First-principles data

* CsUVO6 (P21/c): r²SCAN E_form -2.9 eV/atom
* ReRh (Pnma, orthorhombic), treated as non-magnetic: r²SCAN E_form -0.2 eV/atom
* U2Tc3Si5 (P4/mnc, tetragonal): r²SCAN E_form -0.6 eV/atom
* LaSc4S6 (Cmcm): r²SCAN E_form -2.2 eV/atom
* PbSeO4 (I41/amd, tetragonal): r²SCAN+rVV10 E_form -1.0 eV/atom [lab value: PbSeO4 (P21/c): formation enthalpy -609.2 kJ/mol (298 K)]
* RaCaTi2O6 (Pm-3m, cubic): r²SCAN+rVV10 E_form -3.4 eV/atom
* AuAlTe2 (Ibam, orthorhombic): r²SCAN+rVV10 E_form -0.3 eV/atom
* ScHf3C4 (P21/m, monoclinic): r²SCAN E_form -0.9 eV/atom
* Mg5Cd24GeSe30 (C2, monoclinic): HSEsol E_form -0.8 eV/atom
* Pd2GeIrTe2 (Pnma, orthorhombic): r²SCAN E_form -0.3 eV/atom
* Th2SiTe2 (R-3m, rhombohedral): r²SCAN+rVV10 E_form -1.0 eV/atom
* T-YTaO4 (I41/a, tetragonal): r²SCAN E_form -3.5 eV/atom [lab value: YTaO4 (M' monoclinic, P2/c): formation enthalpy -2067 kJ/mol (powder, 298 K, oxide melt solution calorimetry with literature oxide enthalpies)]
* Co2ZnGa4Ge (P2): r²SCAN+rVV10 E_form -0.1 eV/atom
* Fe2CoSn (Cmcm): r²SCAN E_form 0.1 eV/atom
* IrO3 (Pnna, orthorhombic): r²SCAN E_form -0.6 eV/atom
* Cr2Zr2TiO12 (Pbcn, orthorhombic): r²SCAN E_form -2.7 eV/atom